Calculated properties

At the PBE+D3(BJ) level, a sheet of 3R-NbS2 (space group R3m) (5 layers) shows a cleavage energy of 0.60 J/m2.
At the HSE06 level, the (100) face of InAl2PAs2 (space group Imm2, no. 44) (d_slab = 8.2 Å) shows an electron affinity of 3.83 eV.
At the rev-vdW-DF2 level, a sheet of SnPtS2Se2 (space group P2/m, no. 10) (3-layer) shows an electron effective mass of 0.77 m_e.
At the PBEsol level, GaAlNAs (space group P3m1) shows a formation energy of -0.38 eV/atom.
According to PBE, the (001) face of wolframite-type MgWO4 (space group P2/c, no. 13) (d_slab = 10.0 Å) has a surface energy of 0.99 J/m2.
According to HSE06@PBE, a sheet of ε-InSe (1L nanosheet) has an electron affinity of 4.13 eV. In experiments on InSe (layered, R3m), the electron affinity is 4.45 eV (few layers).
According to PBEsol, a neutral vacancy on the Cl sublattice (site 1 of 3) in Cs6Cl5Br (space group Cmmm, no. 65) (cell size N_atoms = 24) has a largest spin moment on one atom of 0.006 μB.
According to r2SCAN, CuIrO3 (space group R-3c, no. 167) has a density of states within about 0.4 eV of the Fermi level of 0.753 states/eV per atom.